Computed values

Calculations on a neutral Bi-on-Sb antisite in a sheet of BiSbTe₃ (20-site supercell) with r2SCAN+rVV10 yield an E_vac − E_CBM of 4.22 eV.
Calculations on a (100)-oriented surface of orthorhombic Cd₂Hg₂ZnS₅ (Imm2, No. 44) (d_slab = 8.1 Å) with DFT-PBEsol yield an E_vac − E_CBM of 4.55 eV.
Measurements on TiO2 (phase not stated) find an electron affinity of 4.1 eV. With DFT-r2SCAN, we obtain for a (100)-oriented surface of TiO₂(B) (d_slab = 5.8 Å) an E_vac − E_CBM of 4.52 eV.
With HSE06@PBE, we obtain for a (010)-oriented surface of orthorhombic GaAlP₂ (Pmc2₁, No. 26) (d_slab = 13.3 Å) an E_vac − E_CBM of 3.50 eV.
Calculations on a neutral S-on-Se antisite in a sheet of TlGaSSe (36-site supercell) with HSE06@PBE (remark: doubtful) yield an E_vac − E_CBM of 4.67 eV.
With DFT-PBEsol, we obtain for a (001)-oriented surface of orthorhombic LuAgSe₂ (P2₁2₁2₁, No. 19) (d_slab = 20.1 Å) an E_vac − E_CBM of 4.76 eV.
With DFT-r2SCAN, we obtain for a Cd-for-Al substitution in a sheet of AlS (on 1 of 18 sublattice sites) (remark: doubtful) an E_vac − E_CBM of 5.46 eV.
Experiment gives Sb2Se3 (Pnma) an electron affinity of 4.15 eV. With PBEsol+D3, we obtain for a sheet of Sb2Se3 (Pnma) (2 layers) an E_vac − E_CBM of 4.29 eV.
Calculations on the (11-20) surface of CdSiN2 (R3m) (4.7 Å film) with DFT-PBE yield an E_vac − E_CBM of 4.58 eV.
Calculations on a free-standing 2D crystal of rhombohedral In₂SeS (R3m, No. 160) (2-layer slab) with PBE+D3 (remark: doubtful) yield an E_vac − E_CBM of 4.86 eV.
Calculations on a Tl-for-Pb substitution in a sheet of PbI₂ (on 1 of 12 sublattice sites) with DFT-PBEsol yield an E_vac − E_CBM of 5.71 eV.
With DFT-PBE, we obtain for a (010) surface slab of InAlN₂ (thickness: approx. 12 Å, indexing: ordered cell, substitution: Ga for outermost In) an E_vac − E_CBM of 4.14 eV.
Experimentally, Na3Sb (P63/mmc) has an electron affinity of 2.1 eV. Calculations on the (0001) surface of hexagonal Na3Sb (P63/mmc) (18.9 Å film) with DFT-HSE06 yield an E_vac − E_CBM of 2.07 eV.
With DFT-PBEsol, we obtain for a (112̄0)-oriented surface of trigonal GaAlNAs (P3m1, No. 156) (d_slab = 5.4 Å) an E_vac − E_CBM of 4.63 eV.
Calculations on a (110)-oriented surface of tetragonal RhTaO₄ (I4₁md, No. 109) (d_slab = 4.7 Å) with BLYP yield an E_vac − E_CBM of 6.08 eV.
Experiment gives ZnTe (F-43m) an electron affinity of 3.53 eV. Calculations on a (110)-oriented surface of ZnTe (d_slab = 17.2 Å) with DFT-r2SCAN yield an E_vac − E_CBM of 3.18 eV.